{"formula": "ScFe2", "sg": "Fd-3m", "xc": "PBE", "remark": "doubtful: the average over energy may be far from the value at the Fermi level itself, and can even change the other way", "spin polarisation near the Fermi level [%]": 5.56}
{"formula": "CaFe₂P₂(100) surface", "sg": "No. 139", "case": "7.6 Å thick film", "xc": "PBEsol", "density of states within about 0.2 eV of the Fermi level [states/eV per atom]": 0.721, "spin polarisation near the Fermi level [%]": -24.06, "largest spin moment on one atom [μB]": 0.925}
{"formula": "Al2NP", "sg": "R-3m", "case": "(10-10) surface, 5.4 Å film", "xc": "PBEsol", "surface energy [J/m2]": 0.9}
{"formula": "SiC₃", "sg": "No. 115", "xc": "PET-OMat-S (machine-learned potential)", "remark": "doubtful: the cell and its end members may not have kept one structure", "energy of mixing from Si and C in the Fd-3m structure [meV/atom]": 419.1}
{"formula": "CsRbSnI6", "sg": "F-43m", "case": "neutral Cs-on-Rb antisite, 36-atom cell", "xc": "PBE", "calculated widest gap near the Fermi level [eV]": 2.015, "calculated gap between filled and empty levels [eV]": 0.000}
{"formula": "B20 NiSi", "case": "aluminum substituting for nickel, doped with 25% aluminum", "xc": "r²SCAN", "lattice constant a [Å]": 4.678, "mean distance from the doped site to its 7 nearest neighbours [Å]": 2.520, "change in volume per atom [%]": 11.35}
{"formula": "6H-BaTiO₃", "case": "indium substituting for titanium (site 2 of 2), 1 in every 6 substituted", "xc": "LDA", "remark": "doubtful: the moment doesn't fit the electron count, so bands are partly filled on this k-mesh", "net spin moment of the cell [μB]": 0.879, "largest spin moment on one atom [μB]": 0.085}
{"formula": "BN", "sg": "Fmm2", "case": "sheet, 4 layers", "xc": "HSE06@PBE", "ionization energy [eV]": 6.5}
{"formula": "SiO2", "sg": "Cc", "case": "(010) surface, 4.4 Å film", "experiment": "SiO2 (amorphous): mean surface energy = 0.27 J/m² (surface enthalpy)", "xc": "SevenNet-l3i5 (machine-learned potential)", "surface energy [J/m2]": 0.6}
{"formula": "SnSiC2", "sg": "P-4m2", "xc": "GW (G₀W₀@PBE)", "calculated band gap [eV]": 1.7}
{"formula": "ilmenite-type LiNbO3", "sg": "R-3", "experiment": "LiNbO3 (R3c): optical gap = 3.81 eV (optical absorption)", "xc": "HSE06", "calculated band gap [eV]": 5.5}
{"formula": "ordered Ga₀.₆Al₀.₄P₀.₈As₀.₂", "sg": "No. 44", "xc": "PBE", "remark": "without LO-TO splitting", "top optical phonon [cm-1]": 431}
{"formula": "WReO6", "sg": "P4/mmm", "case": "Ta substituting for W, 1 in 4", "xc": "PBE", "substitution energy [eV]": -1.5}
{"formula": "ZrMo₂N₃", "sg": "No. 36", "xc": "r²SCAN", "density of states within about 0.4 eV of the Fermi level [states/eV per atom]": 0.288}
{"formula": "Ge₂Si", "sg": "No. 119", "xc": "PBE", "lattice constant a [Å]": 4.005, "lattice constant c [Å]": 16.96}
{"formula": "ordered InSe₀.₅S₀.₅", "sg": "No. 160", "case": "chlorine substituting for sulfur (site 2 of 2), 1 in every 8 substituted", "xc": "PBE+D3(BJ)", "remark": "doubtful: the moment doesn't fit the electron count, so bands are partly filled on this k-mesh", "net spin moment of the cell [μB]": 0.558, "largest spin moment on one atom [μB]": 0.052}
{"formula": "Hg3Zn4Se2Te5", "sg": "Cm", "case": "Al substituting for Zn (site 4 of 4), 1 in 12", "xc": "PBEsol", "lattice constant a [Å]": 7.561, "lattice constant b [Å]": 4.365, "lattice constant c [Å]": 25.09, "mean distance from the doped site to its 4 nearest neighbours [Å]": 2.663, "change in volume per atom [%]": 1.224}
{"formula": "WMo₂S₄Se₂", "sg": "No. 8", "case": "nanosheet, 1-layer-thick film", "xc": "PBE+D3(BJ)", "mean distance to the nearest neighbour [Å]": 2.429, "height between the outermost atoms [Å]": 3.492, "lattice constant a [Å]": 3.199, "lattice constant b [Å]": 16.58}
{"formula": "δ-WN(112̄0) surface", "case": "10.0 Å thick film", "xc": "PBE", "surface energy [J/m2]": 1.7}
{"formula": "MoSTe", "case": "bromine substituting for sulfur in a sheet, 1 in every 12 substituted", "xc": "PBE", "remark": "doubtful", "work function [eV]": 3.5}
{"formula": "MoSeTe", "sg": "P-3m1", "case": "neutral Cu interstitial, 24-atom cell", "xc": "PBE", "calculated widest gap near the Fermi level [eV]": 0.289, "calculated gap between filled and empty levels [eV]": 0.000}
{"formula": "TaMoC₂(112̄0) surface", "sg": "No. 187", "case": "8.9 Å thick film", "xc": "PBEsol", "density of states within about 0.2 eV of the Fermi level [states/eV per atom]": 0.558}
{"formula": "CuPt-ordered InAs₀.₅Sb₀.₅(112̄0) surface", "case": "6.7 Å thick film", "xc": "PBEsol", "surface energy [J/m2]": 0.5}
{"formula": "Ti2SiSn", "sg": "Pmn21", "xc": "PET-MAD-S 1.6 (machine-learned potential)", "volume [Å³/atom]": 18}
{"formula": "ordered TiGa₀.₂₅Al₀.₇₅", "sg": "No. 65", "case": "neutral aluminum vacancy (next to 3 Al, 1 Ga and 8 Ti), supercell size: 32 atoms, reference: pure elements", "xc": "PBE", "remark": "doubtful: it includes the strain energy of another functional's geometry", "defect formation energy [eV]": 2.5}
{"formula": "VNiF(112̄0) surface", "sg": "No. 160", "case": "5.2 Å thick film", "xc": "LDA", "calculated band gap [eV]": 0.0}
{"formula": "YScN₂(110) surface", "sg": "No. 123", "case": "11.8 Å thick film", "xc": "PBE", "ionization energy [eV]": 3.2}
{"formula": "TiVC2", "sg": "R-3m", "case": "(10-10) surface, 5.2 Å film", "xc": "r²SCAN", "remark": "doubtful: it includes the strain energy of another functional's geometry", "surface energy [J/m2]": 3.9}
{"formula": "Ga₂Al₅PAs₆", "sg": "No. 8", "xc": "PET-OMAD-S (machine-learned potential)", "shear modulus (Hill average) [GPa]": 37.15, "Young's modulus (Hill average) [GPa]": 94.35, "highest zone-centre vibration of the computed cell [cm⁻¹]": 414.1, "Poisson's ratio (Hill average)": 0.270, "Vickers hardness (empirical estimate) [GPa]": 5.610, "longitudinal speed of sound in a polycrystal [km/s]": 5.438}
{"formula": "Co₃ZnSi₅", "sg": "No. 156", "xc": "SevenNet-0 (machine-learned potential)", "bulk modulus [GPa]": 150}
{"formula": "KMnBi", "sg": "P4/nmm", "experiment": "ordered moment = 4.5 μB (powder, for Mn, 8.5 K, neutron diffraction)", "xc": "optB88-vdW", "largest spin moment on one atom [μB]": 4.099}
{"formula": "SnSSe", "sg": "Cm", "xc": "LDA", "remark": "doubtful", "mean electron mass [m_e]": 0.30}